DFT results

ordered In0.5Ga0.5N (space group R-3m)
functional: vdW-DF-C09
calculated band gap: 0.30 eV
experiment: In0.5Ga0.5N (alloy, wurtzite, P63mc): band gap 1.75 eV (film, 295 K, optical absorption)